DFT results

With PET-OMAD-S (machine-learned potential), we obtain for InAlBP3 (space group P3m1) an elastic constant C44 of 21.63 GPa, a Poisson's ratio (Hill average) of 0.334, a Vickers hardness (empirical estimate) of 4.788 GPa, a longitudinal speed of sound in a polycrystal of 5.934 km/s, a transverse speed of sound in a polycrystal of 2.964 km/s and an elastic Debye temperature of 372.1 K.

Calculations on PtPd2Te3Se3 (space group P3m1) with PET-OMat-S (machine-learned potential) yield an elastic constant C44 of 20.50 GPa, a Poisson's ratio (Hill average) of 0.297, a longitudinal speed of sound in a polycrystal of 3.267 km/s, a transverse speed of sound in a polycrystal of 1.755 km/s and an elastic Debye temperature of 205.1 K.

In experiments on NbNi2Al (Fm-3m), the Debye temperature is 300 K (calorimetric, low-temperature specific heat). Calculations on NbNi₂Al intermetallic (space group P6₃/mmc) with PET-OMat-S (machine-learned potential) yield an elastic constant C44 of 73.48 GPa, a Poisson's ratio (Hill average) of 0.293, a longitudinal speed of sound in a polycrystal of 6.291 km/s, a transverse speed of sound in a polycrystal of 3.401 km/s and an elastic Debye temperature of 472.5 K.

With MACE-MPA-0 (machine-learned potential), we obtain for V₃Mo₄ intermetallic (space group I4/mmm) an elastic constant C44 of 50.35 GPa, a Poisson's ratio (Hill average) of 0.372, a longitudinal speed of sound in a polycrystal of 6.657 km/s, a transverse speed of sound in a polycrystal of 3.002 km/s and an elastic Debye temperature of 411.1 K.

With SevenNet-0 (machine-learned potential), we obtain for Nb₆MoRu intermetallic (space group I4/mmm) an elastic constant C44 of 9.88 GPa, a Poisson's ratio (Hill average) of 0.462, a longitudinal speed of sound in a polycrystal of 5.122 km/s, a transverse speed of sound in a polycrystal of 1.355 km/s and an elastic Debye temperature of 177.6 K.

With DFT (LDA), we obtain for BaSrO2 (space group P4/mmm) an elastic constant C44 of 42.31 GPa, a Poisson's ratio (Hill average) of 0.277, a longitudinal speed of sound in a polycrystal of 5.215 km/s, a transverse speed of sound in a polycrystal of 2.897 km/s and an elastic Debye temperature of 364.0 K.

With PET-OMat-S (machine-learned potential), we obtain for Nb₅Ru intermetallic (space group P4/mmm) an elastic constant C44 of 31.58 GPa, a Poisson's ratio (Hill average) of 0.394, a longitudinal speed of sound in a polycrystal of 5.296 km/s, a transverse speed of sound in a polycrystal of 2.214 km/s and an elastic Debye temperature of 286.9 K.

Calculations on the cesium sodium arsenide Cs₃Na₃As₂ (space group R3̄m) with SevenNet-l3i5 (machine-learned potential) yield an elastic constant C44 of 6.45 GPa, a Poisson's ratio (Hill average) of 0.307, a longitudinal speed of sound in a polycrystal of 2.525 km/s, a transverse speed of sound in a polycrystal of 1.331 km/s and an elastic Debye temperature of 128.1 K.

With PET-OMAD-S (machine-learned potential), we obtain for the tantalum ruthenium nitride Ta₂RuN₃ (space group P6̄2m) an elastic constant C44 of 132.0 GPa, a Poisson's ratio (Hill average) of 0.322, a longitudinal speed of sound in a polycrystal of 6.191 km/s, a transverse speed of sound in a polycrystal of 3.175 km/s and an elastic Debye temperature of 478.0 K.

With PET-OMAD-S (machine-learned potential), we obtain for Zr3RuRh2 (space group P-3m1) an elastic constant C44 of 26.57 GPa, a Poisson's ratio (Hill average) of 0.417, a longitudinal speed of sound in a polycrystal of 4.763 km/s, a transverse speed of sound in a polycrystal of 1.799 km/s and an elastic Debye temperature of 235.9 K.

With MACE-MPA-0 (machine-learned potential), we obtain for Y₄ScCu₅ intermetallic (space group P4/mmm) an elastic constant C44 of 41.70 GPa, a Poisson's ratio (Hill average) of 0.284, a longitudinal speed of sound in a polycrystal of 4.595 km/s, a transverse speed of sound in a polycrystal of 2.524 km/s and an elastic Debye temperature of 305.9 K.

With PET-OMat-S (machine-learned potential), we obtain for Hf₅MoRu₄ intermetallic (space group P4/mmm) an elastic constant C44 of 69.48 GPa, a Poisson's ratio (Hill average) of 0.301, a longitudinal speed of sound in a polycrystal of 4.732 km/s, a transverse speed of sound in a polycrystal of 2.523 km/s and an elastic Debye temperature of 324.6 K.